Calculated properties

PBE run on orthorhombic TaReB3 (Cmcm) finished: modulus of rigidity (G) = 192 GPa, elastic modulus (E) = 479 GPa
r2SCAN run on orthorhombic HfIrBe (Pnma) finished: magnetization M = 0.00 μ_B/atom
PBE run on tetragonal Ru2TiSb (I4/mmm) finished: atomic volume = 15.7 Å^3/atom
PBE run on tetragonal CuB5S4 (I-4) finished: theoretical smallest valence-to-conduction band separation at the same k-point = 2.26 eV
GW (G0W0 from r²SCAN) run on orthorhombic SiO2N (Cmc21) finished: theoretical VBM–CBM gap = 10.02 eV
PBE force theorem run on MnFeCo2 (Fm-3m), transition: Curie finished: Curie–Weiss temperature from the magnetic force theorem = 1590 K, magnon bandwidth from the magnetic force theorem = 894 meV, spin-wave stiffness D from the magnetic force theorem = 513 meV Å²
PBE run on MgVNi2Sb2 (I-42d) finished: ΔHf = -0.29 eV per atom
HSE06 run on orthorhombic KY2CuS4 (Cmcm) finished: theoretical smallest valence-to-conduction band separation at the same k-point = 2.08 eV
r²SCAN+rVV10 run on CsAc2CuSe4 (Cmcm) finished: bulk modulus (K) = 42 GPa, modulus of rigidity (G) = 20 GPa, elastic modulus (E) = 53 GPa
r2SCAN run on tetragonal AgInI4 (I-4) finished: atomic volume = 43.3 Å^3/atom
PBEsol run on elpasolite Na2LiAlH6 finished: atomic volume = 9.7 Å^3/atom
r²SCAN+U run on triclinic FeVO4 finished: ΔHf = -2.07 eV per atom; vs experimental value: formation enthalpy -277.72 kcal/mol, or -2.0072 eV/atom (298 K)
HSE06 run on defect chalcopyrite CdAl2Te4 (I-4) finished: theoretical smallest valence-to-conduction band separation at the same k-point = 2.53 eV, calculated density = 4.86 g/cc, formation energy ΔEcp relative to the most competing phases = -24 meV/atom; vs experimental value: density 5.1 g/cm³ (defect chalcopyrite, structure assignment uncertain)
r²SCAN+U+rVV10 fit to orders run on CoI2 (Pna21), transition: Néel finished: mean-field Néel temperature T_N from energy mapping = 126 K, paramagnetic Curie temperature θp by total-energy mapping of magnetic orders = -129 K, spin-wave bandwidth from exchange constants fitted to magnetic orderings = 22 meV, magnon velocity from energy mapping = 8.9 km s⁻¹; vs experimental value: CoI2 (P-3m1): Curie-Weiss temperature 0 K
r²SCAN0 run on cubic CdF2 finished: atomic volume = 12.8 Å^3/atom; vs experimental value: volume 13.03 Å³/atom (diffraction)
r²SCAN+U run on tetragonal KLaCoO4 (P4/nmm) finished: atomic volume = 13.8 Å^3/atom
r²SCAN+rVV10 run on triclinic La2CuMnO6 (P-1) finished: maximum local magnetic moment = 2.56 Bohr magnetons, volume magnetization μ0M = 0.00 T, energy by which FM order is favored over the best competing order = -7 meV per magnetic atom
r²SCAN+rVV10 run on LaHSe (P63/mmc) finished: ΔHf = -1.78 eV per atom
r²SCAN+rVV10 run on orthorhombic TiSBr (Pmmn) finished: magnetization M = 0.00 μ_B/atom
r²SCAN+U run on tetragonal Fe2VF6 (P42/mnm) finished: atomic volume = 12.3 Å^3/atom
r2SCAN run on NdOs4Sb12 (Im-3) (remark: 4f moments left out) finished: magnetization M = 0.00 μ_B/atom; vs experimental value: saturation moment per atom 0.102 μB (filled skutterudite, single crystal, 0.4 K, saturated above 2 T, magnetization)
HSE06+D3 run on cubic NiInCl3 (Pm-3m) finished: atomic volume = 22.1 Å^3/atom
r2SCAN run on Heusler ScAg2In finished: B0 = 96 GPa
r2SCAN run on tetragonal Cs2UO4 (I4/mmm) finished: atomic volume = 20.7 Å^3/atom
HSE06 run on Cs2LiBi (Cmcm) finished: theoretical smallest valence-to-conduction band separation at the same k-point = 1.13 eV
r2SCAN run on orthorhombic UFeSi (Pnma) finished: calculated density = 11.40 g/cc, formation energy ΔEcp relative to the most competing phases = 31 meV/atom, cohesive energy of the solid = 5.27 eV per atom, DOS at the Fermi level = 0.68 per eV per atom
r2SCAN run on rhombohedral Rb2LiAlF6 (R-3m) finished: calculated density = 3.93 g/cc, formation energy ΔEcp relative to the most competing phases = -23 meV/atom, cohesive energy of the solid = 4.66 eV per atom
r²SCAN+rVV10 run on HfNBr (P4/nmm) finished: magnetization M = 0.00 μ_B/atom
optB86b-vdW run on tetragonal YTi3Pt (P4/nmm) finished: calculated density = 7.42 g/cc, formation energy ΔEcp relative to the most competing phases = 63 meV/atom, DOS at the Fermi level = 1.42 per eV per atom
r2SCAN run on rhombohedral Co9Ga8Ge2 (R-3m) finished: magnetization M = 0.11 μ_B/atom
r²SCAN+U run on triclinic Ag6V2F9 (P-1) (remark: the magnetic order is undecided) finished: maximum local magnetic moment = 1.51 Bohr magnetons, volume magnetization μ0M = 0.19 T, abs((N_↑ − N_↓)/(N_↑ + N_↓)) at EF = 68 %, energy by which FM order is favored over the best competing order = 7 meV per magnetic atom
r2SCAN run on Mg2Ni3FeO8 (R3m) finished: theoretical VBM–CBM gap = 0.26 eV